Computed values

PBEsol gives In3GaAl3As7 (Imm2, no. 44) a cell parameter a of 4.133 Å, a cell length b of 4.136 Å and a c-axis length of 40.91 Å. r2SCAN gives Y2ScInN4 (Cmmm) a cell parameter a of 6.703 Å, a cell length b of 9.528 Å and a c-axis length of 3.372 Å. r²SCAN+D3(BJ) gives the Al_Se defect in β-GaSe (1 in 16) a cell parameter a of 3.783 Å, a c-axis length of 15.85 Å, an average distance from the dopant site to its 3 nearest neighbors of 2.442 Å and a relative change in volume per atom of -0.121 %. r2SCAN gives Ca3FeO (Pm-3m) a cell parameter a of 4.810 Å, a theoretical density of 2.866 g/cm^3, an average nearest-neighbor distance ⟨dNN⟩ of 2.604 Å and an average distance between Fe and its 12 nearest neighbours of 3.401 Å. r2SCAN gives Sn2Si3 (Cm) a cell parameter a of 13.84 Å, a cell length b of 4.140 Å and a c-axis length of 10.22 Å. r2SCAN predicts that RbLiZnO2 (C2/m) has a cell parameter a of 10.84 Å, a cell length b of 3.379 Å and a c-axis length of 8.400 Å. PBEsol gives a (010) slab of Au4CuGa (about 11 Å thick ({001} on the underlying tetragonal axes)) a cell parameter a of 4.166 Å, a cell length b of 4.173 Å, an average nearest-neighbor distance ⟨dNN⟩ of 2.662 Å and a thickness t measured between outermost atomic centres of 8.749 Å. r2SCAN predicts that L12 Ni3Sn (Pm-3m) has a cell parameter a of 3.691 Å. As measured, it has a = 3.734 Å (single crystal, single-crystal X-ray diffraction). r2SCAN gives the Sn_Sb defect in SbAlTe3 (P-1, no. 2) (1 in 6) a cell parameter a of 4.061 Å, a cell length b of 8.196 Å, a c-axis length of 10.98 Å, an average distance from the dopant site to its 6 nearest neighbors of 3.184 Å and a relative change in volume per atom of -1.075 %. r2SCAN gives the In_Si defect in LaCu2GeSi (I4mm, no. 107) (1 in 5) a cell parameter a of 4.226 Å, a c-axis length of 10.08 Å, an average distance from the dopant site to its 5 nearest neighbors of 2.642 Å and a relative change in volume per atom of 2.602 %. PBEsol gives TaW6 (I4/mmm, no. 139) a cell parameter a of 3.167 Å and a c-axis length of 22.22 Å. r2SCAN gives the Pt_Pd defect (8-fold site) in MgY2Pd3Al4 (P-4m2, no. 115) (1 in 12) a cell parameter a of 4.117 Å, a c-axis length of 11.22 Å, an average distance from the dopant site to its 8 nearest neighbors of 2.768 Å and a relative change in volume per atom of -0.220 %.